Calculations on a (100) thin film of GaSn (~11 Å thick, outermost Sn replaced by Ge) with PW91 yield a density of states within about 0.2 eV of the Fermi level of 0.489 states/eV per atom. Calculations on the (1 1 0) surface plane of rocksalt HfC (slab thickness = 9.7 Å) with DFT-PBE yield a density of states within about 0.2 eV of the Fermi level of 0.309 states/eV per atom. Calculations on ordered Sc<sub>0.5</sub>In<sub>0.5</sub>N [#65] with DFT-PBE yield a lattice constant a of 4.637 Å, a lattice constant b of 13.76 Å, a lattice constant c of 4.613 Å, a density of 6.356 g/cm³, a mean distance to the nearest neighbour of 2.259 Å and a shortest distance between two atoms of 2.224 Å. With DFT-PBEsol, we obtain for Fe substituting for Co (Fe<sub>Co</sub>) (next to 8 Co, 3 Ge and 2 Si) in ordered Co<sub>2</sub>Si<sub>0.5</sub>Ge<sub>0.5</sub> [#26] (Fe doping level: 6.25%) a density of states within about 0.4 eV of the Fermi level of 1.031 states/eV per atom, a spin polarisation near the Fermi level of -13.76 %, a net spin moment of the cell of 6.191 μB and a largest spin moment on one atom of 1.370 μB. With r²SCAN+D3(BJ)-ATM+SOC, we obtain for a two-dimensional (2D) nanosheet of CdI2-type TiTe<sub>2</sub> (2-layer) a density of states within about 0.2 eV of the Fermi level of 0.416 states/eV per atom. Calculations on Ge substituting for Al (site 1 of 3) in GaAl2P3 [C222] (1 in 8) with DFT-PBEsol yield a lattice constant a of 5.502 Å, a lattice constant b of 16.19 Å, a lattice constant c of 5.486 Å, a mean distance from the doped site to its 4 nearest neighbours of 2.387 Å and a change in volume per atom of 0.022 %. With DFT (LDA), we obtain for CdZnAlGa3O8 [R3m] a mean electron effective mass of 0.25 m_e. Calculations on the (0 0 1) surface plane of geversite (PtSb<sub>2</sub>) (slab thickness = 13.1 Å) with MACE-MPA-0 (machine-learned potential) yield a surface energy of 0.6 J/m2. Calculations on a two-dimensional (2D) nanosheet of MnFeSe<sub>2</sub> [#115] (4-layer) with DFT-PBE yield a density of states within about 0.2 eV of the Fermi level of 0.745 states/eV per atom, a spin polarisation near the Fermi level of 14.09 % and a largest spin moment on one atom of 2.075 μB. With PET-MAD-S 1.6 (machine-learned potential), we obtain for a two-dimensional (2D) nanosheet of ZrPt<sub>3</sub>Se<sub>8</sub> (remark: doubtful: the cell and its end members may not have kept one structure) an energy of mixing from PtSe2 and ZrSe2 as such sheets of 83.42 meV/atom. Calculations on a neutral vacant Li site (Va<sub>Li</sub>) in Be<sub>2</sub>Li [#227] (Be-rich case, periodic cell with 48 atoms) with PET-MAD-S 1.6 (machine-learned potential) yield a formation energy of 2.1 eV. Calculations on a two-dimensional (2D) nanosheet of ScBiSb<sub>2</sub>Te<sub>6</sub> with DFT-PBEsol (remark: doubtful) yield an ionization energy of 4.9 eV. Calculations on the (0001) surface plane of beta-Ge<sub>3</sub>N<sub>4</sub> (slab thickness = 4.6 Å) with DFT-PBE (remark: doubtful: it includes the strain energy of another functional's geometry) yield a surface energy of 2.0 J/m2. With DFT (LDA), we obtain for a neutral vacant Ti site (Va<sub>Ti</sub>) in ordered Hf<sub>0.5</sub>Ti<sub>0.5</sub>NbN<sub>2</sub> [#25] (32-atom supercell) a density of states within about 0.4 eV of the Fermi level of 0.377 states/eV per atom. Calculations on C substituting for H (C<sub>H</sub>) in fluorite-type NbH<sub>2</sub> [#225] (substitution level 1/16) with DFT-r2SCAN yield a density of states within about 0.4 eV of the Fermi level of 0.400 states/eV per atom. Calculations on rock-salt SnTe [Fm-3m] with DFT-PBE yield a volume of 33 Å³/atom. In experiments on it, the volume is 31.11 Å³/atom (diffraction). Calculations on Cl substituting for O (Cl<sub>O</sub>) (3-fold site) in SrSnO<sub>3</sub> [#74] (substitution level 1/24) with DFT-r2SCAN yield a lattice constant a of 5.742 Å, a lattice constant b of 8.361 Å, a lattice constant c of 5.787 Å, a mean distance from the doped site to its 2 nearest neighbours of 2.462 Å and a change in volume per atom of 4.735 %. Calculations on the (1 0 0) surface plane of SrCu<sub>2</sub>S<sub>2</sub> [#139] (slab thickness = 11.2 Å) with DFT (LDA) yield an electron affinity of 3.5 eV. With HSE06@PBE, we obtain for the (10-10) surface plane of ordered CdS<sub>0.5</sub>Se<sub>0.5</sub> [#186] (slab thickness = 11.0 Å) an electron affinity of 4.6 eV. Calculations on ordered Ge<sub>1.5</sub>Sn<sub>0.5</sub>SiN<sub>4</sub> [#6] with DFT (LDA) yield a volume of 12 Å³/atom. With DFT-PBEsol, we obtain for the (1 1 0) surface plane of InP (slab thickness = 4.2 Å) a theoretical band gap of 1.7 eV. In experiments on bulk InP (zinc blende, F-43m), the band gap is 1.34 eV (300 K). Calculations on GaInO3 [R-3] with DFT-PBEsol yield a formation energy of -1.8 eV/atom. With DFT-PBE, we obtain for ordered FeS<sub>0.25</sub>Te<sub>0.75</sub> [#42] a volume of 22 Å³/atom. With DFT-PBE, we obtain for the (10-10) surface plane of delta′-NbN (slab thickness = 10.2 Å) a work function of 3.5 eV. In experiments on NbN (phase not stated), the work function is 3.92 eV.